Calculated properties

| crystal | space group | system | theory | cell volume per atom [Å3/atom] | expt. |
|---|---|---|---|---|---|
| tetragonal La2BiTe | I41/amd | - | r2SCAN+rVV10 | 35 | - |
| monoclinic Ti8ON3 | C2/m | - | r2SCAN+rVV10 | 12 | - |
| cubic Laves phase CaPt2 | - | - | r2SCAN meta-GGA | 19 | - |
| cubic Fe11Si5 | Pm-3m | - | r2SCAN meta-GGA | 11 | - |
| tetragonal FeSn4 | P4/mmm | spin-paired calculation | r2SCAN meta-GGA | 23 | - |
| triclinic Mg8Cd15SnS24 | P1 | spin-paired calculation | r2SCANh | 25 | - |
| scheelite-type CaZnF4 | - | - | r2SCAN meta-GGA | 13 | volume 13.00 Å³/atom (diffraction) |
| orthorhombic PtGe2 (platinum digermanide) | Pnnm | - | r2SCAN meta-GGA | 18 | volume 17.39 Å³/atom (diffraction) |
| Sc5As2 | C2/c | - | r2SCAN meta-GGA | 21 | - |
| orthorhombic K3Ni2O4 | Cmcm | - | r2SCAN+U+rVV10 | 16 | volume 16.02 Å³/atom (diffraction) |
| monoclinic zinc diarsenide | - | - | r2SCAN meta-GGA | 23 | volume 23.29 Å³/atom (diffraction) |
| rhombohedral KInO2 | R-3m | - | r2SCAN+rVV10 | 14 | - |
| cubic Mn3GaN (manganese gallium nitride) | Pm-3m | - | r2SCAN meta-GGA | 13 | volume 11.85 Å³/atom (diffraction) |
| YNiZn | Pnma | - | r2SCAN meta-GGA | 18 | - |
| triclinic NiV2O6 (nickel metavanadate) | P-1 | - | r2SCAN+U | 11 | volume 10.88 Å³/atom (diffraction) |
| orthorhombic NaCaYCdF8 | Pmmm | - | r2SCAN meta-GGA | 13 | - |